Q: What does HSE06 give for potassium cuprate(III) in Cmcm?
A: The length of lattice vector a is 4.489 angstrom, the b-axis length is 11.65 angstrom, the c is 5.378 angstrom, the mass per unit volume is 3.180 g cm⁻³, the average nearest-neighbor distance ⟨dNN⟩ is 2.026 angstrom and the minimum nearest-neighbour distance is 1.810 angstrom.
In experiments on it, a = 4.374 Å (powder, time-of-flight neutron diffraction, on the paper's own axes).

Task: estimate the r2SCAN result for Ni11AgZnSb3 in P4mm.
Answer: length of lattice vector a 3.800 angstrom and c 14.05 angstrom

Task: estimate the rVV10 result for Sb substituting for Se (site 8 of 9) in Nb4MoSSe9 in R3m (11.1% Sb).
Answer: length of lattice vector a 3.435 angstrom, c 98.89 angstrom, average nearest-neighbor distance at the 3-coordinate dopant site 3.043 angstrom and per-atom volume change ΔV/V0 1.241 %

Q: What does PBEsol give for Ru2Co3Ni in P3m1?
A: The length of lattice vector a is 2.587 angstrom, the c is 12.00 angstrom, the mass per unit volume is 10.45 g cm⁻³, the average nearest-neighbor distance ⟨dNN⟩ is 2.463 angstrom and the minimum nearest-neighbour distance is 2.413 angstrom.

Task: estimate the r2SCAN result for Ta3Nb2V2N7 in P3m1.
Answer: length of lattice vector a 2.897 angstrom and c 19.67 angstrom

Q: What does r2SCAN give for silicon-site boron (BSi) (site 2 of 8) in SnGe2Si4 in C2 (sublattice concentration 1/16)?
A: The length of lattice vector a is 5.588 angstrom, the b-axis length is 39.72 angstrom, the c is 3.951 angstrom, the average nearest-neighbor distance at the 4-coordinate dopant site is 2.136 angstrom and the per-atom volume change ΔV/V0 is -2.965 %.

Task: estimate the r2SCAN result for Ti15AgC16 in Im-3m.
Answer: length of lattice vector a 8.689 angstrom

Q: What does r2SCAN give for copper-site selenium (SeCu) in SrCu2O2 in Fddd (sublattice concentration 1/12)?
A: The length of lattice vector a is 7.908 angstrom, the b-axis length is 7.867 angstrom and the average nearest-neighbor distance at the 2-coordinate dopant site is 2.121 angstrom.

Q: What does r2SCAN give for phosphorus-site tellurium (TeP) in Ni8In2P in P4/mmm (sublattice concentration 1/4)?
A: The length of lattice vector a is 3.707 angstrom, the c is 10.09 angstrom, the average nearest-neighbor distance at the 8-coordinate dopant site is 2.421 angstrom and the per-atom volume change ΔV/V0 is 2.470 %.

Task: estimate the r2SCAN result for indium-site cadmium (CdIn) in AISe in R-3m (sublattice concentration 1/7).
Answer: length of lattice vector a 3.969 angstrom, c 19.76 angstrom, average nearest-neighbor distance at the 6-coordinate dopant site 2.842 angstrom and per-atom volume change ΔV/V0 -0.438 %

Q: What does r2SCAN give for phosphorus-site germanium (GeP) (site 3 of 3) in In5AlP6 in C2 (sublattice concentration 1/18)?
A: The length of lattice vector a is 13.06 angstrom, the b-axis length is 5.831 angstrom, the c is 8.283 angstrom, the average nearest-neighbor distance at the 4-coordinate dopant site is 2.560 angstrom and the per-atom volume change ΔV/V0 is 0.715 %.

Q: What does r2SCAN give for C40 TiSi2 in P6222?
A: The length of lattice vector a is 4.707 angstrom and the c is 6.557 angstrom.
In experiments on TiSi2 (P6422), a = 4.71, c = 6.53 Å (film, convergent-beam electron diffraction with pattern matching).

Task: estimate the r2SCAN result for nickel-site aluminum (AlNi) in Mg3Ni4P4 in C2/m (sublattice concentration 1/12).
Answer: length of lattice vector a 7.376 angstrom, b-axis length 12.29 angstrom, c 3.786 angstrom, average nearest-neighbor distance at the 10-coordinate dopant site 2.576 angstrom and per-atom volume change ΔV/V0 1.875 %

Task: estimate the PBEsol result for La2Zn3AlGe4 in P-4m2.
Answer: length of lattice vector a 4.500 angstrom and c 9.705 angstrom

Q: What does HSE06 give for ordered Ga0.2Al0.8P0.4As0.6 in R3m?
A: The length of lattice vector a is 3.958 angstrom, the c is 48.49 angstrom, the mass per unit volume is 3.516 g cm⁻³, the average nearest-neighbor distance ⟨dNN⟩ is 2.409 angstrom and the minimum nearest-neighbour distance is 2.373 angstrom.

Q: What does r2SCAN give for carbon-site nitrogen (NC) (site 6 of 8) in Si3C4 in Imm2 (6.25% N doping)?
A: The length of lattice vector a is 2.914 angstrom, the b-axis length is 2.976 angstrom, the c is 31.36 angstrom, the average nearest-neighbor distance at the 4-coordinate dopant site is 1.857 angstrom and the per-atom volume change ΔV/V0 is -0.922 %.

Task: estimate the r2SCAN result for phosphorus-site tellurium (TeP) in ordered Hf0.5Ti0.5As0.5P0.5 in P63mc (sublattice concentration 1/8).
Answer: length of lattice vector a 3.684 angstrom, c 12.21 angstrom, average nearest-neighbor distance at the 6-coordinate dopant site 2.754 angstrom and per-atom volume change ΔV/V0 2.522 %

Q: What does r2SCAN give for V3PtN in C2/m?
A: The length of lattice vector a is 10.16 angstrom, the b-axis length is 2.780 angstrom, the c is 9.618 angstrom, the mass per unit volume is 10.12 g cm⁻³, the average nearest-neighbor distance ⟨dNN⟩ is 2.106 angstrom and the lattice parameter β (conventional cell) is 119.0 deg.

Task: estimate the HSE06 result for nitrogen-site phosphorus (PN) in H3GaNF3 in C2 (sublattice concentration 1/6).
Answer: length of lattice vector a 5.473 angstrom, b-axis length 10.36 angstrom, c 5.488 angstrom, average nearest-neighbor distance at the 3-coordinate dopant site 1.394 angstrom and per-atom volume change ΔV/V0 4.757 %

Q: What does r2SCAN give for nickel-site bromine (BrNi) (site 2 of 2) in BaNi4O8 in R-3m (sublattice concentration 1/8)?
A: The length of lattice vector a is 5.762 angstrom, the c is 19.02 angstrom, the average nearest-neighbor distance at the 6-coordinate dopant site is 1.993 angstrom and the per-atom volume change ΔV/V0 is 3.307 %.

Q: What does r2SCAN give for Pb substituting for Ag in ScAg4 in I4/m (4.17% Pb)?
A: The length of lattice vector a is 6.628 angstrom, the c is 4.119 angstrom, the average nearest-neighbor distance at the 12-coordinate dopant site is 3.018 angstrom and the per-atom volume change ΔV/V0 is 1.992 %.

Task: estimate the r2SCAN result for K3AuSn4 in Pmmn.
Answer: length of lattice vector a 7.065 angstrom, b-axis length 12.54 angstrom and c 6.582 angstrom

Q: What does r2SCAN give for thallium gallium selenide in I4/mcm?
A: The length of lattice vector a is 8.131 angstrom, the c is 6.456 angstrom, the mass per unit volume is 6.724 g cm⁻³, the average nearest-neighbor distance ⟨dNN⟩ is 2.637 angstrom and the minimum nearest-neighbour distance is 2.440 angstrom.
In experiments on it, a = 8.053, c = 6.417 Å and the density is 6.72 g/cm³ (TlSe type, high-pressure form II, directly measured density).

Task: estimate the r2SCAN result for sulfur-site iodine (IS) (site 1 of 2) in ordered CuInS1.5Te0.5 in C2 (16.7% I doping).
Answer: length of lattice vector a 13.11 angstrom, b-axis length 5.844 angstrom, c 5.793 angstrom, average nearest-neighbor distance at the 4-coordinate dopant site 2.918 angstrom and per-atom volume change ΔV/V0 7.518 %